Computed values

TaMo2 (space group No. 194), with the lattice vectors of TaCr2
functional: hybrid DFT (HSE06)
density of states within about 0.4 eV of the Fermi energy: 0.649 states/eV per atom

V4Co5Bi5 (space group I-4), on the lattice of V4Co5Sb5
functional: hybrid DFT (HSE06)
theoretical bandgap: 1.22 eV

CaAl2 (space group No. 166)
functional: DFT (PBEsol)
average volume per atom: 23.5 Å³/atom
observed: CaAl2 (Fd-3m): volume 21.49 Å³/atom (diffraction)

HoSb2O4Cl (space group No. 123)
functional: WC
net magnetization: 0.50 μB/atom

CuC2N3 (space group Cmcm)
functional: mTASK
CBM effective mass: 0.39 m_0

Ag5Al4 (space group No. 71), (010) plane strained biaxially by +1.2%
functional: DFT (r2SCAN)
unit-cell edge length a: 3.926 angstrom
b: 8.558 angstrom
c-axis length: 8.833 angstrom
theoretical density: 7.242 g cm⁻³
avg. NN distance r_NN: 2.802 angstrom
minimum first-shell distance around Al: 2.801 angstrom

Li2ThAs2 (space group No. 164)
functional: r2SCAN+SOC
average volume per atom: 22.4 Å³/atom

Ba2WO5 (space group Pnma), +1.5% biaxial strain in the (001) plane
functional: hybrid DFT (HSE06)
theoretical bandgap: 4.30 eV
observed: unstrained Ba2WO5 (Pnma): band gap 3.9 eV (powder, UV-vis diffuse reflectance)

K3NiO2 (space group No. 136), (110) plane strained biaxially by -3%
functional: hybrid DFT (HSE06)
maximum site-projected spin moment: 0.932 μB

NbV2Si (space group No. 40), (100) plane strained biaxially by +1%
functional: DFT (LDA)
density of states within about 0.2 eV of the Fermi energy: 1.476 states/eV per atom

stannite Cu2ZnSiTe4 (space group No. 121), (110) plane strained biaxially by +1.5%
functional: hybrid DFT (HSE06)
unit-cell edge length a: 6.013 angstrom
c-axis length: 12.16 angstrom
theoretical density: 5.524 g cm⁻³
avg. NN distance r_NN: 2.582 angstrom
minimum first-shell distance around Te: 2.550 angstrom
distance from Te to its farthest first-shell neighbor: 2.722 angstrom
observed: unstrained Cu2ZnSiTe4 (stannite, I-42m): a = 5.972, c = 11.797 Å (300 K), density 5.77 g/cm³ (300 K, X-ray)

ordered Zr1.5Ti0.5CSn (space group No. 156)
functional: hybrid DFT (HSE06)
density of states within about 0.2 eV of the Fermi energy: 0.323 states/eV per atom
arithmetic mean of the Voigt and Reuss shear moduli: 89.44 GPa
VRH Young's modulus: 221.6 GPa
elastic stiffness coefficient c11: 244.6 GPa
elastic stiffness coefficient c12: 72.22 GPa
elastic stiffness coefficient c13: 96.54 GPa

La2Fe2CoPtB4 (space group No. 21), uniaxially strained by +1.5% along [001], zero transverse strain
functional: DFT (PBEsol)
density of states within about 0.2 eV of the Fermi energy: 0.493 states/eV per atom
E_strained − E_unstrained: 3.103 meV/atom
σ_uniaxial (tensile > 0): 4.816 GPa

Mg3Zn3S4Te2 (space group No. 156)
functional: AM05
theoretical minimum direct band gap: 0.307 eV

CsTlCd2Sb2 (space group No. 164)
functional: TASK
theoretical bandgap: 0.00 eV

NbRu5Ge4 (space group No. 123)
functional: PET-OMat-S (machine-learned potential)
elastic stiffness coefficient c44: 46.56 GPa
Poisson's ratio (Hill): 0.351
aggregate compressional wave velocity V_P: 5.416 km/s
aggregate shear-wave velocity V_S: 2.595 km/s
elastic Debye temperature θ_D: 357.2 K